First-principles data

r2SCAN predicts that a monoclinic Zr2Ti3Ge4(001) slab [No. 14] has a surface energy of 2.0 J/m2.

DD-RSH-CAM with spin-orbit coupling predicts that inverse spinel Mg2SnO4 [Imma] has a computed minimum direct energy gap less the fundamental gap with the dielectric-dependent range-separated hybrid DD-RSH-CAM of 0.00 eV.

the study of a defect (r2SCAN, against HSE06's band edges) predicts that a Ni-on-Si substitution (Ni_Si) in HP3-SiS2 has a ΔEf of the defect at midgap under optimal growth conditions for its formation of 1.42 eV.

r2SCAN+rVV10 predicts that tetragonal Nb3Ga [No. 86] has an average volume per atom of 17 Å3/atom. When Nb3Ga (Pm-3n) is measured, the volume is 17.21 Å³/atom (diffraction).

r2SCAN+rVV10 gives orthorhombic PbY2Te4 [No. 62] an average volume per atom of 34 Å3/atom.

r2SCAN predicts that a trigonal TiTaC(10-13) slab [No. 156] has a surface energy of 2.5 J/m2.

r2SCAN predicts that BaPdGe3 [I4mm] has an E_f of -0.6 eV/atom.

r2SCAN, without spin-orbit coupling, over all directions gives monoclinic HfTeO5 [No. 15] an effective mass of electrons of 0.57 m₀.

RPBE gives a rhombohedral CoMnN2(0001) slab [No. 160] an E_ads(O) from RPBE of 1.337 eV.

HSE06, as a correction to r2SCAN+rVV10 predicts that a monoclinic ScV3O9(100) slab [No. 15] has a HSE06 ionization potential of 9.08 eV and an EA (HSE06) of 4.97 eV.

vdW-DF3-opt2 predicts that trigonal SnTe2 [No. 164] has an average volume per atom of 31 Å3/atom.

r2SCAN gives interstitial Br in Zr2BN [Cmcm] (remark: with the framework broken) a binding energy Eb of one inserted Br atom of -5.41 eV.